Simulation summary

[AM05] Ba3LaO12Ta3 (No. 160): volume = 14 Å³/atom
[PBE] Li2TaNbO6 (Pmm2): bulk modulus = 119 GPa
[PBE] BaFeO3 (Pm-3m), +2.25% shear strain between [001] and [110]: net moment = 0.7 μB/atom; vs measured: unstrained BaFeO3 (cubic perovskite, Pm-3m): saturation moment per atom = 0.7 μB (powder, in a saturating field, magnetisation)
[PBEsol] B3C3Ce (No. 160), under biaxial strain of +3% in the (0001) plane: strain normal to the (0001) plane = -3.256 %
[LDA] Co2Ni3Si10 (No. 71) (remark: doubtful: the average over energy may be far from the value at the Fermi level itself, and can even change the other way): density of states within about 0.4 eV of the Fermi level = 0.174 states/eV per atom
[HSE06@PBE] BrCdHO (No. 186), same cell size and shape as HCdOCl: calculated smallest direct gap = 2.726 eV
[PBE+D3(BJ)] ClPSi (No. 1), +0.8% uniaxial strain parallel to [001] (remark: doubtful: it relaxed to a cell whose proportions differ from the given one's by over 8%): volume = 26 Å³/atom
[r²SCANh] Au7InO4 (No. 12): calculated band gap = 1.1 eV
[GW (G0W0 from PBE)] SrHF (F-43m), +1.5% biaxial strain in the (001) plane: calculated band gap = 7.4 eV
[PBEsol] CCrNRu (No. 186), P = 2.5 GPa: density of states within about 0.2 eV of the Fermi level = 0.668 states/eV per atom
[MACE-MPA-0 (machine-learned potential)] rutile titania (No. 136) (remark: without LO-TO splitting): top optical phonon = 761 cm-1; vs measured: highest zone-centre phonon = 828 cm⁻¹ (300 K, polarised Raman)
[PBEsol] niobium monoarsenide (No. 109): density = 8.119 g/cm³, mean distance to the nearest neighbour = 2.604 Å, lattice constant a = 3.440 Å, lattice constant c = 11.60 Å, mean distance from the As site to its 6 nearest neighbours = 2.608 Å; vs measured: density = 7.93 g/cm³ (tetragonal), a = 3.453, c = 11.672 Å
[revPBE] elpasolite cesium sodium yttrium fluoride (No. 225): calculated smallest direct gap = 6.804 eV
[PET-OMAD-S (machine-learned potential)] Ti3C2Ge (P63/mmc), -1% uniaxial strain along [1-100]: energy relative to the unstrained cell = 1.032 meV/atom, uniaxial stress, positive in tension = -2.797 GPa
[r2SCAN] CsHgSb (No. 194): volume = 41 Å³/atom
[PBE] C54 titanium disilicide (No. 70), biaxially strained by +2% in the (001) plane, cell otherwise fixed: mean distance to the nearest neighbour = 2.556 Å, shortest distance from Si to its first shell of neighbours = 2.549 Å, longest distance from Si to its first shell of neighbours = 2.853 Å
[LDA] Hg2S3SeZn2 (No. 156), under biaxial strain of +2.4% in the (11-20) plane: energy relative to the unstrained cell = 7.515 meV/atom, mean in-plane stress, positive in tension = 2.332 GPa
[PBE0@PBE] orthorhombic Ca2Si (Pnma): calculated smallest direct gap = 1.272 eV; vs measured: band gap = 0.9 eV (298 K)
[LDA (VWN)] HfN6Ti3Zr2 (No. 8): density of states within about 0.4 eV of the Fermi level = 0.376 states/eV per atom
[PBE0@PBE] chalcopyrite zinc silicon diarsenide (No. 122), under biaxial strain of -3% in the (001) plane: calculated smallest direct gap = 2.575 eV; vs measured: unstrained ZnSiAs2 (chalcopyrite, I-42d): smallest direct gap = 2.12 eV (300 K, A transition, pseudodirect material)
[PBE+D3] GeSiSn2 (No. 115): bulk modulus = 52 GPa
[PBE+D3(BJ)] ZrSnSe4 (P2/m): mean distance from the Sn site to its 6 nearest neighbours = 2.740 Å
[PBEsol] PbS4SeZn4 (No. 160): volume = 22 Å³/atom
[MACE-MPA-0 (machine-learned potential)] Al3As3Bi2Ga3Sb (No. 8): energy of formation = -0.2 eV/atom
[PBEsol] PtPdSi2 (Pmc21), +2% uniaxial strain along [001]: density of states within about 0.2 eV of the Fermi level = 0.245 states/eV per atom, energy relative to the unstrained cell = 3.474 meV/atom, uniaxial stress, positive in tension = 3.679 GPa
[GLLB-SC] B3GaN2P2 (No. 25), P = 8 GPa: hole mass (harmonic mean over directions) = 0.333 m_e
[PBE] CGe3Si4 (No. 215), -1% uniaxial strain parallel to [111]: density of states at the Fermi level = 0.061 states/eV per atom, energy relative to the unstrained cell = 1.089 meV/atom, uniaxial stress, positive in tension = -1.812 GPa
[PBEsol+D3(BJ)] Al3AsSb2 (No. 156): hole mass (harmonic mean over directions) = 0.203 m_e
[B3LYP] NaCl-type magnesium telluride: calculated smallest direct gap = 3.312 eV; vs measured: MgTe (F-43m): band gap = 3.6 eV
[rVV10] GeSn3O4 (P4mm), on the lattice of CdSn3O4: hole mass (harmonic mean over directions) = 1.636 m_e
[PBEsol] Pb6Se3Sn2Te5 (No. 38), under biaxial strain of +1% in the (001) plane: volume = 32 Å³/atom
[r2SCAN] C2TaTi (No. 123), +1% uniaxial strain parallel to [100]: density of states within about 0.2 eV of the Fermi level = 0.284 states/eV per atom, mean Fermi velocity = 7.238 10⁵ m/s, energy relative to the unstrained cell = 1.790 meV/atom, uniaxial stress, positive in tension = 5.210 GPa